Computed values

Calculations on InSb2S4Cl (C2/m) (on the r2SCAN+rVV10 structure) with evGW0 yield a calculated min. direct gap of 2.50 eV. In experiments on it, the band gap is 1.8 eV (UV-vis diffuse reflectance). Calculations on green phase BaTm2CuO5 with revPBE yield a length of lattice vector a of 12.184 Å, a length of lattice vector b of 5.678 Å and a unit-cell parameter c of 7.220 Å. Experiment gives it a = 12.101, b = 5.628, c = 7.079 Å (diffraction, on the paper's own axes). With LDA, we obtain for beta-PbO2 (P42/mnm) a ΔHf of -1.10 eV atom⁻¹. In the lab, it shows a formation enthalpy of -277.4 kJ/mol, or -0.9584 eV/atom (tetragonal, 298 K). Calculations on CoP3 skutterudite with r2SCAN+D4 yield an atomic volume of 14.1 Å³ per atom. Experiment gives it a volume of 14.33 Å³/atom (diffraction). Calculations on Ba2GdInSe5 (Cmc21) with BEEF-vdW yield a ΔHf of -1.69 eV atom⁻¹. With RPBE, we obtain for spinel CdCr2Se4 (Fd-3m) a rigidity modulus μ of the isotropic aggregate of 24.6 GPa, an isotropic modulus of elasticity E of 64.8 GPa, a ν_iso of 0.316, a second-order elastic constant C11 of 81.2 GPa, a second-order elastic constant C12 of 47.6 GPa and a second-order elastic constant C13 of 47.6 GPa. With vdW-DF-cx, we obtain for 3C-AlN a zone-center transverse-optic mode frequency ωTO of 651 cm⁻¹. Measurements on it find a zone-centre TO phonon of 655 cm⁻¹ (zincblende). With r2SCAN+rVV10, we obtain for B2 RuGa (Pm-3m) an energy required to separate the solid into free neutral atoms of 5.20 eV atom⁻¹.